## GaInPSb (Pmm2, no. 25), (100) face, 14.7 Å film
PBEsol results
CBM depth below vacuum: 4.32 eV

## Ag₅HfMg₄ (P4/mmm, no. 123)
HISS results
electronic density of states near the Fermi level (within about 0.2 eV): 0.357 states/eV per atom

## AuAsS4 (P-1), neutral Au vacancy (site 1 of 2), 36-atom cell
DD-PBE0 results
calculated ε(lowest unoccupied) − ε(highest occupied): 1.497 eV
net spin magnetization integrated over the cell: 1 μB
largest local spin magnetic moment μ_spin: 0.250 μB

## AgIn₂Ni₂ (P3̄m1, no. 164), (112̄0) face, 8.6 Å film
HSE06 results
remark: doubtful
electronic density of states near the Fermi level (within about 0.2 eV): 0.436 states/eV per atom

## Au₂Nb (P6/mmm, no. 191), (101̄0) face, 16.0 Å film
PBEsol results
electronic density of states near the Fermi level (within about 0.2 eV): 0.691 states/eV per atom

## nickel(II) sulfate (Cmcm, no. 63)
HSE06 results
remark: not the ground state
calculated largest E_g near the Fermi energy: 4.755 eV
calculated ε(lowest unoccupied) − ε(highest occupied): 4.755 eV
largest local spin magnetic moment μ_spin: 1.781 μB
experiment: ordered moment = 2.1 μB (CrVO4 type, for Ni, neutron diffraction)

## PTeU (I4/mmm, no. 139)
PBEsol results
average volume per atom: 22.2 Å^3/atom
experiment: volume = 23.85 Å³/atom (diffraction)

## SSnTe (Imma, no. 74), neutral vacancy on the Sn sublattice (6-fold site), 36-atom cell, from the pure elements
PET-OMat-S (machine-learned potential) results
defect formation enthalpy ΔH_f: 1.85 eV

## Cs₂PdS₂ (Cmc2₁, no. 36)
rev-vdW-DF2 results
calculated largest E_g near the Fermi energy: 1.034 eV
calculated ε(lowest unoccupied) − ε(highest occupied): 1.034 eV

## AuSbTe (C2/c), (110) surface, 12.6 Å film
HSE06 results
CBM depth below vacuum: 4.28 eV

## Rh₈V, (100)-oriented film, about 8 Å thick ({110} on the underlying cubic axes), with Ir for the outermost Rh
BEEF-vdW results
electronic density of states near the Fermi level (within about 0.2 eV): 1.215 states/eV per atom

## CaIn₉Y₂ (P4/mmm, no. 123)
HSE06 results
electronic density of states near the Fermi level (within about 0.4 eV): 0.402 states/eV per atom

## BeSeTe₂Zn₂ (P3m1, no. 156), (112̄0) face, 8.2 Å film
PET-OMAD-S (machine-learned potential) results
E_surf: 0.34 J/m2

## AsMo₃ (Pm3̄n, no. 223)
HSE06 results
calculated band-gap energy: 0.00 eV

## As₂Ga₇N₂P₃ (P1, no. 1), S atom occupying a N lattice site (site 2 of 2), 1 in 4
HSE06 results
calculated largest E_g near the Fermi energy: 0.788 eV
calculated ε(lowest unoccupied) − ε(highest occupied): 0.000 eV

## Hf2TaSn2Se10 (C2/m)
r2SCAN+D3(BJ) results
enthalpy of formation: -0.95 eV/atom